compound; symmetry; system; experiment; method; result
CsCuTeO3; C2/m; -; -; r2SCAN meta-GGA; formation energy -1.17 eV per atom
NaLiPdTe2; Cmc21; -; -; r2SCAN meta-GGA; volume 25.1 Å³ per atom
Na4Te3; R-3m; -; -; HSE06 hybrid DFT; computed band gap 1.42 eV
SrPtH3; I4/mcm; -; -; isotropic Eliashberg theory in PBEsol; superconducting temperature by isotropic Eliashberg theory 0.9 K
potassium disilicate; Fdd2; -; K2Si2O5 (Cc): volume = 15.15 Å³/atom (150 K, diffraction); r²SCAN+rVV10; volume 15.8 Å³ per atom
Cs3LaI4Br2; P21/c; -; -; r²SCAN+rVV10; "density 4.00 g/cm³; energy above competing phases 55 meV/atom; cohesive energy 3.40 eV/atom"
PbLa2S4; P2221; -; -; r²SCAN+rVV10; net magnetic moment 0.00 μB per atom
MgTiSb2O6; R3m; -; -; r2SCAN meta-GGA; "density 5.14 g/cm³; energy above competing phases 98 meV/atom; cohesive energy 5.09 eV/atom"
ordered Ba0.5Ca0.5TiO3; I4mm; -; -; r2SCAN meta-GGA; "density 4.92 g/cm³; cohesive energy 6.43 eV/atom"
InSiHS; P-3m1; -; -; r²SCAN+rVV10; formation energy -0.32 eV per atom
half-Heusler LiMgP; F-43m; -; -; r2SCAN meta-GGA; density 1.92 g/cm³
chalcostibite CuSbS2; Pnma; -; volume = 20.70 Å³/atom (diffraction); r²SCAN+D4; volume 20.6 Å³ per atom
ScTi2Os3; P4/mmm; -; -; phonons alone in r²SCAN, at 300 K; mean free path of electrons at 300 K in r2SCAN 26.6 nm
yttrium oxyorthogermanate; C2/c; -; Y2GeO5 (phase not stated): density = 4.83 g/cm³; r2SCAN meta-GGA; "density 4.86 g/cm³; energy above competing phases -2 meV/atom; cohesive energy 6.47 eV/atom"
NbCoP2; P63/mmc; element: Co, at: M; -; PET-OMAD, harmonic (on a structure that the potential relaxed and DFT didn't); root-mean-square displacement of Co along one axis at 298 K by a learned potential 0.067 Å
BaSeS; Cc; -; -; vdW-DF-cx; volume 30.4 Å³ per atom